Computed values

hexagonal MoTiS2Te2 (space group No. 187); PET-OMat-S (machine-learned potential) (remark: doubtful: it includes the strain energy of another functional's geometry); formation energy per atom: -0.71 eV atom⁻¹
rhombohedral Ni2Se3 (nickel selenide) (space group No. 148); PBEsol; formation energy per atom: -0.33 eV atom⁻¹
TlMnOSe (space group P4/nmm); BEEF-vdW; formation energy per atom: -0.59 eV atom⁻¹
tetragonal Zn2LaSi2 (zinc lanthanum silicide) (space group No. 123); PBEsol; formation energy per atom: -0.44 eV atom⁻¹
trigonal GeSi4C5 (space group No. 156); PET-MAD-S 1.6 (machine-learned potential); formation energy per atom: -0.19 eV atom⁻¹
tetragonal Pb2ZrHfO6 (lead zirconium hafnium oxide) (space group No. 99); MACE-MPA-0 (machine-learned potential); formation energy per atom: -2.65 eV atom⁻¹
monoclinic MoSSe (space group No. 6); r2SCAN+rVV10; formation energy per atom: -0.77 eV atom⁻¹
monoclinic ZrCrSe4 (zirconium chromium selenide) (space group No. 10); r2SCAN+rVV10; formation energy per atom: -1.06 eV atom⁻¹
monoclinic Na3RuF7 (sodium ruthenium fluoride) (space group No. 8); PBEsol; formation energy per atom: -2.28 eV atom⁻¹
monoclinic intermetallic K4CdZnSn2 (space group No. 12), C2/m order with 33% unlike pairs; vdW-DF-C09 (remark: doubtful: it includes the strain energy of another functional's geometry); formation energy per atom: -0.22 eV atom⁻¹
tetragonal Pt2HfGe2 (platinum hafnium germanide) (space group No. 139); PBEsol; formation energy per atom: -0.43 eV atom⁻¹
hexagonal Sc3YN2 (scandium yttrium nitride) (space group No. 194); r2SCAN; formation energy per atom: -1.39 eV atom⁻¹
tetragonal intermetallic ZnTiPt6 (space group No. 123); PBEsol; formation energy per atom: -0.66 eV atom⁻¹
tetragonal intermetallic Ba4CuAuBi2 (space group No. 123); HSE06; formation energy per atom: -0.80 eV atom⁻¹
triclinic intermetallic CaScMg4Cu4 (space group No. 2); r2SCAN (remark: doubtful: it includes the strain energy of another functional's geometry); formation energy per atom: -0.05 eV atom⁻¹
monoclinic Na4Cr3NiO8 (sodium chromium nickel oxide) (space group No. 10); PBE+U; formation energy per atom: -2.04 eV atom⁻¹
hexagonal intermetallic Sr3Pt (space group No. 182); PBEsol; formation energy per atom: -0.50 eV atom⁻¹
rhombohedral molybdenum diboride; PET-OMat-S (machine-learned potential); formation energy per atom: -0.44 eV atom⁻¹; vs observed: MoB2 (hexagonal, P6/mmm): formation enthalpy = -96.2 kJ/mol (298 K)
rhombohedral intermetallic V4W3 (space group No. 166); MACE-MPA-0 (machine-learned potential); formation energy per atom: -0.08 eV atom⁻¹
tetragonal intermetallic YMn2Al2 (space group No. 139); r2SCAN (remark: not the ground state; doubtful); formation energy per atom: -0.26 eV atom⁻¹
tetragonal In4GaSb5 (indium gallium antimonide) (space group No. 82); r2SCAN; formation energy per atom: -0.24 eV atom⁻¹
monoclinic CrSO4 (space group No. 15); mBEEF; formation energy per atom: -1.77 eV atom⁻¹
hexagonal Mn2Rh3Ge (manganese rhodium germanide) (space group No. 194); HSE06 (remark: not the ground state); formation energy per atom: -0.50 eV atom⁻¹
orthorhombic intermetallic Sc3NbMn4 (space group No. 47); PBEsol; formation energy per atom: 0.07 eV atom⁻¹
monoclinic intermetallic Zr4Co4AlIn (space group No. 12); r2SCAN; formation energy per atom: -0.32 eV atom⁻¹
hexagonal SrAl2P2 (strontium aluminum phosphide) (space group No. 194); LDA; formation energy per atom: -0.79 eV atom⁻¹
cubic intermetallic TiTa2Mo (space group No. 216); HSE06 (remark: doubtful: it includes the strain energy of another functional's geometry); formation energy per atom: 0.04 eV atom⁻¹
V3WSi2C6 (space group P3m1); r2SCAN; formation energy per atom: 0.05 eV atom⁻¹
tetragonal ZrHf2SiO8 (space group No. 111); PBEsol; formation energy per atom: -3.34 eV atom⁻¹
orthorhombic Lu2Ir5B4 (lutetium iridium boride) (space group No. 69); HSE06; formation energy per atom: -0.87 eV atom⁻¹
tetragonal TeO2 (tellurium(IV) oxide) (space group No. 113); LDA (remark: doubtful: it includes the strain energy of another functional's geometry); formation energy per atom: -1.33 eV atom⁻¹; vs observed: TeO2 (P43212): formation enthalpy = -322.7 kJ/mol, or -1.115 eV/atom (298.15 K)
MgZrCo2 (space group Fm-3m); PBEsol; formation energy per atom: -0.19 eV atom⁻¹